Computed values

Crystal  Symmetry  Case  Functional  Remark  Result  measured
magnesium chromite  Cmc2_1  -  PBE  -  electron effective mass m* 2.03 m_e  -
AgNaBr2  R-3m  -  rSCAN  -  calculated energy band gap 2.75 eV  -
PbSiP2  P3m1  on the lattice of PbSiAs2  HSE06  -  calculated energy band gap 0.00 eV  -
Mg2ZnO3  P-3m1  +1% uniaxial strain along [0001]  rigid-ion Morse (force field)  -  volume 9.4 Å3/atom  -
PbSnSeTe  P4/mmm  +2% uniaxial strain along [110]  LDA  -  mean transverse normal strain -0.086 %  -
cubic mercury(II) telluride  F-43m  -  Stillinger-Weber (force field)  -  speed of sound (longitudinal, polycrystalline) 2.759 km s⁻¹; transverse acoustic velocity vT in polycrystalline form 1.336 km s⁻¹; elastic Debye temperature θD 138.3 K  longitudinal speed of sound 2.76 km/s (298 K), Debye temperature 147 K
lithium calcium aluminium fluoride (LiCAF)  -  +1.5% biaxial strain in (0001), no Poisson relaxation  PBEsol  -  nearest-neighbor distance averaged over all atoms 1.900 Å; minimum first-shell coordination distance d_min of Li 2.038 Å; longest Li bond length in the first coordination shell 2.038 Å  -
Lu2Si2O7  P21/m  -  MACE-MPA-0+D3(BJ) (machine-learned potential)  -  volume 12.2 Å3/atom  Lu2Si2O7 (C2/m): volume 12.51 Å³/atom (293 K, diffraction)
Pb3ZrHf2O9  Pmm2  -  r2SCAN  -  lowest optical-branch frequency at the BZ center (negative for an imaginary mode) -61.61 cm⁻¹; average high-frequency dielectric constant 5.513; zero-frequency electronic refractive index (directional average) 2.348  -
lithium aluminum ditelluride  R-3m  -  optB88-vdW  -  lowest optical-branch frequency at the BZ center (negative for an imaginary mode) 54.71 cm⁻¹  -
indium gallium zinc oxide  R3m  [11-20] axis strained by +2.4%, remaining dimensions unchanged  PBE  -  nearest-neighbor distance averaged over all atoms 2.022 Å; minimum first-shell coordination distance d_min of In 2.220 Å; longest In bond length in the first coordination shell 2.248 Å  -
wurtzite cadmium(II) telluride  -  +1% (0001) biaxial strain  SevenNet-0 (machine-learned potential)  without LO-TO splitting  highest Γ-point phonon frequency 127 cm⁻¹  unstrained CdTe (F-43m): highest zone-centre phonon 141 cm⁻¹ (Raman scattering)
HfSnO4  Pnc2  -  SevenNet-l3i5 (machine-learned potential)  -  volume 12.4 Å3/atom  -
ZrVSiGe  Pmm2  7.5 GPa  PBEsol  -  volume 15.2 Å3/atom  -
CdMn4P4S  I4/mmm  -  PBEsol  -  magnetic moment 1.18 μB per atom  -
zinc-blende CdSe  F-43m  -  PET-OMAD-S (machine-learned potential)  -  G_Hill 14.54 GPa; VRH-averaged elastic modulus E 39.85 GPa; stiffness matrix element C11 62.04 GPa; stiffness matrix element C12 45.65 GPa; stiffness matrix element C44 21.35 GPa; VRH Poisson's ratio 0.370  CdSe (F-43m): Young's modulus 53 GPa (film, on GaSb (211)B substrate, nanoindentation); CdSe (P63mc): shear modulus 15.3 GPa, Poisson's ratio 0.37
4H-SiC  P63mc  -  HSE06@PBE  -  calculated lowest direct band-gap energy E_dir 4.413 eV  SiC (3C, F-43m): smallest direct gap 6.0 eV (298 K)
WMoSe4  Pmmn  uniaxial strain ∥ [001]: -3%  GFN1-xTB (tight binding)  without LO-TO splitting  highest Γ-point phonon frequency 310 cm⁻¹  -
Ta3Nb5N8  P3m1  -  PBEsol  -  electronic density of states near the Fermi level (within about 0.4 eV) 0.105 states/eV per atom  -
Sn4Se5S3  Cm  -  LDA  doubtful: it includes the strain energy of another functional's geometry  ΔEf -0.38 eV atom⁻¹  -
CsCdAs3O6  R3  -  PBE0@PBE  -  calculated lowest direct band-gap energy E_dir 4.709 eV  -
TiNbN2  C2/m  uniaxial strain ∥ [100]: +1.6%  LDA  -  longest Ti bond length in the first coordination shell 2.147 Å; mean transverse normal strain -0.456 %  -
β-Li3PO4  Pmn21  -  PET-OMat-S+D3(BJ) (machine-learned potential)  -  volume 9.5 Å3/atom  volume 9.72 Å³/atom (diffraction)
Ba2RuTaO6  P4/mmm  +2% (001) biaxial strain  HSE06  -  calculated energy band gap 0.00 eV  -